DFT results

compound  symmetry  system  theory  remark  result  expt.
YbOCl (ytterbium oxychloride)  Pmmn, #59  -  r2SCAN+rVV10  the magnetic order is undecided  largest site-resolved magnetic moment 0.92 Bohr magnetons; saturation magnetization 0.19 T; min(E_non-FM) − E_FM 0.0 meV per magnetic atom  YbOCl (layered trigonal R-3m): saturation moment per atom = 0.5667 μB (single crystal, in a saturating field, in the basal plane, 1.8 K, vibrating sample magnetometry)
VUB4  Cmmm, #65  -  r²SCAN  -  net magnetic moment μ 0.0 μB per atom  -
Pb3UO6  P21/c  -  r2SCAN+rVV10  -  bulk modulus K 83 GPa  -
Mn4MgTe5  Cmcm, #63  transition: Néel  r2SCAN linear response  -  Weiss temperature from linear-response exchange parameters -508 K; magnon bandwidth from linear-response theory 53 meV; magnon velocity from linear response 23.4 km s⁻¹  -
MnFe2TcO6  Pc  -  r2SCAN+U  -  largest site-resolved magnetic moment 4.02 Bohr magnetons; saturation magnetization 0.00 T  -
Hf5Bi2S13  R-3m, #166  -  r2SCAN+rVV10  -  V/N 23 Å³ per atom  -
MoO2Cl2 (molybdenum dichloride dioxide)  Fmm2, #42  -  GGA-PBE  -  heat of formation -1.5 eV/atom  MoO2Cl2 (phase not stated): formation enthalpy = -717.1 kJ/mol (298 K)
SrSi2 (strontium disilicide)  R-3m, #166  -  r²SCAN  -  calculated electronic band gap 0.0 eV  SrSi2 (P4132): band gap = 0.04 eV (infrared optical conductivity)
Na2CrO4-type lithium cobalt phosphate  -  -  r2SCAN+U  -  net magnetic moment μ 0.0 μB per atom  LiCoPO4 (olivine, orthorhombic, Pnma): saturation moment per atom = 0.5143 μB (along b, pulsed-field magnetization)
AgNaS  Cmcm, #63  -  r2SCAN+rVV10  -  density ρ 4.44 g/cm³; energy relative to the most stable decomposition products 40 meV atom⁻¹; cohesive energy of the solid 3.15 eV/atom  -
LaPTe  P2_1/m, #11  -  r²SCAN  -  calculated electronic band gap 0.5 eV  -
Li3CuS2  Ibam  -  r²SCAN  -  V/N 15 Å³ per atom  -
CaPt2AuSi  P4/nmm  -  r²SCAN  -  net magnetic moment μ 0.0 μB per atom  -
Ni3MgLi2O6  C2/m, #12  -  r²SCAN  -  density ρ 4.98 g/cm³; cohesive energy of the solid 4.70 eV/atom  -
Ca3Bi2 (calcium bismuthide)  R-3c, #167  -  HSE  -  calculated lowest direct bandgap 1.24 eV  -
ReCuPb2O6  P-1, #2  -  HSE  -  calculated lowest direct bandgap 2.90 eV  -
B2CN  P-4m2, #115  -  r²SCAN  -  net magnetic moment μ 0.0 μB per atom  -
atokite (SnPd3)  -  -  GGA-PBE  -  density ρ 11.04 g/cm³; energy relative to the most stable decomposition products -50 meV atom⁻¹; cohesive energy of the solid 4.08 eV/atom; density of states at the Fermi level 0.23 per eV per atom  -
AuNiMn2Sb2  P-4m2, #115  double counting: fixed, kelvin: 600  PBEsol+DMFT at 600 K with a fixed double counting  -  magnetic-ion PDOS normalized to the total DOS at the poorer DMFT gap edge (0 when the gap is absent or determined by a wide band) 0.0 %  -
BaAgTeCl  P4/nmm  -  DD-r2SCANH with spin-orbit coupling  -  calculated electronic band gap 2.4 eV  -
PtMnSr2O6  Fm-3m, #225  -  r²SCAN  -  V/N 12 Å³ per atom  -
Sc4Hf4Ni2Al9  P-6m2  no spin  r²SCAN  -  heat of formation -0.5 eV/atom  -
orthorhombic perovskite sodium manganese trifluoride  -  ion: Na, by: vacancy, directions: 1  a learned potential (on structures that it relaxed and DFT didn't)  -  MLIP energy barrier for sodium migration via the vacancy mechanism 0.91 eV  -
NaYMn2O6  R32  -  a study of an altermagnet's splitting in HSE06 (with r2SCAN's k-mesh correction)  from a coarse k-mesh  mean AM spin splitting at the HSE06 level 0.031 eV  -